| Compound | Symmetry | System | Functional | Remark | Result | experimental value |
|---|---|---|---|---|---|---|
| HfNiP(010) surface | Pnma, no. 62 | 3.7 Å thick film | PBEsol+DMFT | - | calculated VBM–CBM gap 0.00 eV | - |
| PtNi7Ge5Si3 | Pm, no. 6 | - | HSE06 | - | mean density of states in a window of roughly ±0.4 eV centred on E_F 0.218 states/eV per atom | - |
| Ca4CuNi | Pmn21 | - | r²SCAN | - | ΔE_f -0.08 eV per atom | - |
| Ti4GaC2Se | P-6m2, no. 187 | - | GGA-PBEsol | - | mean density of states in a window of roughly ±0.4 eV centred on E_F 0.332 states/eV per atom | - |
| FePSe(001) surface | P2_1/c, no. 14 | 5.3 Å thick film | TM | doubtful: it includes the strain energy of another functional's geometry | specific surface energy 1.01 J/m² | - |
| CsLiCl2(001) surface | P4/nmm, no. 129 | 9.4 Å thick film | MS2 | - | electron affinity χ 0.69 eV | - |
| PdTaF6 | C2/m | - | PET-MAD-S 1.6 (machine-learned potential) | doubtful: it includes the strain energy of another functional's geometry | ΔE_f -2.73 eV per atom | - |
| Na2MnGeO4 | Pc, no. 7 | copper-on-manganese substitution, 1 of 4 replaced | HSE06 | doubtful: the cell isn't fully relaxed | substitution energy 3.08 eV | - |
| ScAu(110) surface | Pm-3m, no. 221 | 9.5 Å thick film | HSEsol | - | mean density of states in a window of roughly ±0.2 eV centred on E_F 0.683 states/eV per atom | - |
| Sc3O | R-3c, no. 167 | - | LDA | - | mean density of states in a window of roughly ±0.2 eV centred on E_F 1.143 states/eV per atom | - |
| Zn4Ge4Te3Se | P3m1, no. 156 | - | GGA-PBEsol | - | ΔE_f 0.03 eV per atom | - |
| Hf3Se4Te2 | C2/m, no. 12 | sheet, 2 ML | HSE06+D3 | - | calculated direct gap E_g,dir 0.835 eV | - |
| FeCoNi3(100) surface | I4mm, no. 107 | 3.7 Å thick film | GGA-PBEsol | - | workfunction 4.50 eV | - |
| LaAlS3 | R-3c, no. 167 | - | OFR2 | doubtful: the cell and its end members may not have kept one structure | ΔE_mix vs. R-3c La2S3 and R-3c Al2S3 13.54 meV/atom | - |
| Y3PdAl5 | P31m | - | GGA-PBEsol | - | mean density of states in a window of roughly ±0.4 eV centred on E_F 0.351 states/eV per atom | - |
| TlSnCl3 | P-1, no. 2 | - | LDA | - | calculated widest band gap in the vicinity of the Fermi level 2.452 eV; calculated E_LUMO − E_HOMO 2.452 eV | - |
| Mg2LaPd2(100) surface | I4/mmm, no. 139 | 10.3 Å thick film | HSE06 | - | calculated VBM–CBM gap 0.00 eV | - |
| ScTaO4 | P2/m, no. 10 | neutral tantalum vacancy, 24-atom host supercell, chemical potentials taken from the elemental phases | optB88-vdW | doubtful: it includes the strain energy of another functional's geometry | formation energy 13.84 eV | - |
| CdSnO3(11-20) surface | R3c, no. 161 | 11.1 Å thick film | GAM | - | calculated direct gap E_g,dir 0.897 eV | bulk CdSnO3 (Pnma): band gap = 3.0 eV (powder) |
| Zr8C5N3 | R-3m | - | GGA-PBEsol | - | single-crystal elastic constant C33 468.7 GPa; single-crystal elastic constant C44 191.5 GPa; Poisson's ratio (Voigt–Reuss–Hill average) 0.207 | - |
| PtSnTe(100) surface | Pca2_1, no. 29 | 6.5 Å thick film | GGA-PBEsol | - | specific surface energy 0.82 J/m² | - |
| Y2SiMoO8 | C2, no. 5 | neutral yttrium vacancy (site 1 of 2), supercell of 24 atoms | DD-RSH-CAM | - | calculated E_LUMO − E_HOMO 1.292 eV; net spin magnetic moment per cell 3 μB; largest local spin magnetic moment μ_spin 0.653 μB | - |
| VMn2As(110) surface | Fm-3m, no. 225 | 8.0 Å thick film | GGA-PBEsol | doubtful | workfunction 4.48 eV | - |
| Ag2Cu2In(10-11) surface | R-3m, no. 166 | 7.5 Å thick film | HSE06 | doubtful | mean density of states in a window of roughly ±0.2 eV centred on E_F 0.263 states/eV per atom | - |
| YbBi2O4I | P4/mmm | neutral I-on-Yb antisite, 32-atom cell | HSE06 | - | mean density of states in a window of roughly ±0.4 eV centred on E_F 0.257 states/eV per atom | - |
| CdHgTe2 | P2_1/c, no. 14 | sheet, 1L | LDA | - | electron effective mass m* 0.13 mₑ | - |
| InGa3N3As | Cm, no. 8 | carbon-on-nitrogen substitution (next to 3 Ga and 1 In), 1 of 12 replaced | HSE06 | doubtful: it includes the strain energy of another functional's geometry | substitution energy 1.91 eV | - |
| Ca2Pt2Sn | Immm, no. 71 | - | HSE06 | - | mean density of states in a window of roughly ±0.2 eV centred on E_F 0.416 states/eV per atom | - |
| Ba4Si2Te7S | Pm | - | PET-OMat-S (machine-learned potential) | - | polycrystalline shear wave velocity 1.452 km/s; elastic-constant Debye temperature T_D 142.9 K | - |
| VSn2(0001) surface | P6_422, no. 181 | 4.9 Å thick film | LDA | doubtful: it includes the strain energy of another functional's geometry | specific surface energy 1.14 J/m² | - |
| BaCa2Sn(001) surface | Cmcm, no. 63 | 18.0 Å thick film | r2SCAN+SOC | - | workfunction 2.40 eV | - |
| NaGaO2(110) surface | I-42d, no. 122 | 5.5 Å thick film | r²SCAN | - | electron affinity χ 2.88 eV | - |